Calculated properties

crystal & space group & case & method & remark & result & expt. \\
\hline
rock-salt strontium monotelluride & #225 & (110) surface plane, 9.4 Å film & DFT-PBEsol & - & theoretical band gap 1.65 eV & bulk SrTe (Fm-3m): smallest direct gap 3.6 eV (optical spectroscopy) \\
Ta2O5 & Pmmn & (010) surface, 13.1 Å film & PW91 & - & electron affinity 4.44 eV & Ta2O5 (phase not stated): electron affinity 3.3 eV \\
Sc$_3$InN$_4$ (scandium indium nitride) & #12 & (010) surface plane, 6.5 Å film & DFT-PBE & - & mean distance to the nearest neighbour 2.089 Å; distance between the film's outermost nuclei 4.827 Å; shortest distance between two atoms 2.040 Å & - \\
Mg3ZnO4 & Cmmm & Sb substituting for Mg (site 1 of 2), under -1% of biaxial strain in the (001) plane ({110} on the underlying cubic axes), 16.7% Sb & B3LYP & - & theoretical widest gap near the Fermi level 0.349 eV; theoretical gap between filled and empty levels 0.000 eV; net spin moment of the cell 0.920 μB; largest spin moment on one atom 0.224 μB & - \\
Mg$_3$CdO$_4$ (magnesium cadmium oxide) & #221 & - & DFT (r2SCAN) & - & bulk modulus 163 GPa & - \\
Ga$_3$AlP$_2$As$_2$ & #8 & (010) surface plane, 7.9 Å film & HSE06@PBE & - & ionization potential 5.65 eV & - \\
delta-caesium lead iodide & - & (010) surface plane, 4.8 Å film & DFT (r2SCAN) & - & electron affinity 2.72 eV & - \\
CdZnAl$_3$GaO$_8$ & #160 & - & PBE0@PBE & - & theoretical band gap 5.28 eV & - \\
beta-trisilicon tetranitride & - & (0001) surface plane, 7.3 Å film & DFT-PBE & doubtful: it includes the strain energy of another functional's geometry & surface energy 2.69 J/m2 & Si3N4 (phase not stated): mean surface energy 1.8 J/m² (powder, clean, not oxidised) \\
Zr$_3$CN$_2$ & #164 & (10-10) surface plane, 11.3 Å film & DFT-PBEsol & - & mean distance to the nearest neighbour 2.179 Å; distance between the film's outermost nuclei 9.944 Å; shortest distance between two atoms 2.025 Å & - \\
Mg2SO & P4/mmm & - & PBE+D3(BJ) & doubtful: the cell and its end members may not have kept one structure & energy of mixing from MgO and MgS in the Fm-3m structure 367.9 meV/atom & - \\
6H-ZnS & P63mc & (10-10) surface, 4.4 Å film & SevenNet-0 (machine-learned potential) & - & surface energy 0.70 J/m2 & - \\